Simulation summary

| Formula | Symmetry | Case | Theory | Volume [Å³ per atom] | observed |
|---|---|---|---|---|---|
| Eu2CdZn | P4/mmm, #123 | - | DFT (PBEsol) | 26.0 | - |
| Si4C3Ge | Amm2, #38 | - | MACE-MPA-0 (machine-learned potential) | 12.9 | - |
| MgZn5O6 | R3, #146 | P = 2 GPa | SevenNet-l3i5+D3(BJ) (machine-learned potential) | 11.9 | - |
| Cd2SSe | R-3m | - | DFT-LDA | 20.2 | - |
| AlV2O4 | Fd-3m | - | MACE-MPA-0 (machine-learned potential) | 10.7 | volume = 9.82 Å³/atom (diffraction) |
| AuCu3Ge4 | P2/m, #10 | -3% strain applied along the [100] axis | DFT (PBEsol) | 15.9 | - |
| CaAl2HfO6 | R32, #155 | P = 3 GPa | MACE-MPA-0 (machine-learned potential) | 9.9 | - |
| GeSiO4 | Fmmm, #69 | P = 12 GPa | rigid-ion Morse (force field) | 17.8 | - |